DFT results

We ran LDA on tetragonal Co₃Ta (I4/mmm) (remark: doubtful: it includes the strain energy of another functional's geometry) and found that its E_form is -0.3 eV/atom. When trigonal AuCuNiSn₂ (P3m1) is calculated with PET-OMat-S (machine-learned potential), the E_form is -0.1 eV/atom. When monoclinic ordered Nb₂Se₁.₅S₁.₅ (Pm) (1:1 superlattice) is calculated with PET-MAD-S 1.6 (machine-learned potential), the E_form is -1.1 eV/atom. When orthorhombic AsTa (Pnma) is calculated with MS-PBEl, the E_form is -0.5 eV/atom. When PtPdSi (P4/nmm) is calculated with r2SCAN, the E_form is -0.7 eV/atom. We ran r2SCAN on Sc4Au2TlCd (P4/mmm) (2 + 2 superlattice) and found that its E_form is -0.6 eV/atom. When tetragonal NTa₂Zr (P4/nmm) is calculated with LAK, the E_form is -0.9 eV/atom. We ran PBEsol on Au3InSb2 (I4/mmm) and found that its E_form is -0.1 eV/atom. We ran PET-OMat-S (machine-learned potential) on Ti2CrWMn2 (P4mm) (1 + 1 superlattice) and found that its E_form is -0.2 eV/atom. When monoclinic AsNbPTa (Pm) (2:2 superlattice) is calculated with r2SCAN, the E_form is -0.9 eV/atom. We ran PBEsol on trigonal Ga₃Pd₂ (P-3m1) and found that its E_form is -0.6 eV/atom. When orthorhombic AgCu (Cmmm) is calculated with HSE06 (remark: doubtful: it includes the strain energy of another functional's geometry), the E_form is 0.1 eV/atom. We ran optB86b-vdW on tetragonal CoMnN₂ (P-4m2) (1:1 superlattice) (remark: doubtful: it includes the strain energy of another functional's geometry) and found that its E_form is -0.3 eV/atom. We ran rev-vdW-DF2 on rhombohedral Al₂B₂N₃Sb (R3m) and found that its E_form is -0.6 eV/atom. We ran r2SCAN on orthorhombic La₂N₄VW (Pmma) (2:2 superlattice) and found that its E_form is -1.3 eV/atom. We ran PBEsol on B19 IrW and found that its E_form is -0.3 eV/atom. When paramontroseite O₂V is calculated with vdW-DF-C09 (remark: doubtful: it includes the strain energy of another functional's geometry), the E_form is -2.6 eV/atom. In experiments on V2O4 (α, P21/c), the formation enthalpy is -341.1 kcal/mol (298 K). When Ru6Co4CuNi (P3m1) (2 + 2 superlattice) is calculated with r2SCAN (remark: doubtful: it includes the strain energy of another functional's geometry), the E_form is 0.1 eV/atom. When rhombohedral C₂W (R-3m) is calculated with r2SCAN, the E_form is 1.1 eV/atom. When CdTi2C (R-3m) is calculated with LAK (remark: doubtful: it includes the strain energy of another functional's geometry), the E_form is -0.6 eV/atom. We ran LDA on tetragonal Cd₂GeN₄Si (I-4) (3:3 superlattice) (remark: doubtful: it includes the strain energy of another functional's geometry) and found that its E_form is -0.7 eV/atom. We ran RPA@r2SCAN on MoRh (P4/mmm) and found that its E_form is -0.2 eV/atom. We ran PBEsol on orthorhombic BPt₂ (Pnnm) and found that its E_form is -0.3 eV/atom. We ran PBEsol on Ti2TaMoGeSi (Pm) (2 + 2 superlattice) and found that its E_form is -0.4 eV/atom. When Heusler Co₂GaMn is calculated with PET-OMat-S (machine-learned potential), the E_form is -0.3 eV/atom. Measurements on it find a formation enthalpy of -120 kJ/mol (powder, 298 K, high-temperature direct synthesis calorimetry). We ran PBEsol on tetragonal BCPt₆Sr₂ (P4mm) (2:2 superlattice) and found that its E_form is -0.4 eV/atom. We ran vdW-DF2 on LiScS2 (P3m1) and found that its E_form is -2.0 eV/atom. When monoclinic S₂Se₂SnZr (Cm) is calculated with HSE06+D3(BJ) (remark: doubtful: it includes the strain energy of another functional's geometry), the E_form is -1.0 eV/atom. We ran MS-B86bl on orthorhombic Co₃Pt (Pmmn) (remark: doubtful: it includes the strain energy of another functional's geometry) and found that its E_form is -0.1 eV/atom. We ran PBEsol+D3(BJ) on monoclinic AlLaSe₂ (Pm) (remark: doubtful: it includes the strain energy of another functional's geometry) and found that its E_form is -1.4 eV/atom. We ran r2SCAN on monoclinic Al₄OsRu (P2₁/c) (2:2 superlattice) and found that its E_form is -0.6 eV/atom. We ran PET-MAD-S 1.6 (machine-learned potential) on BeCu2SiS4 (Amm2) and found that its E_form is -0.7 eV/atom.